Simulation summary

[PBE] 2H-MoSe₂ in P6₃/mmc, hexagonal: bulk modulus = 21 GPa; vs lab value: bulk modulus = 45.7 GPa
[MS2] Pb₂RbBr₅ in I4/mcm, tetragonal: volume = 32.8 Å³ per atom; vs lab value: volume = 32.05 Å³/atom (diffraction)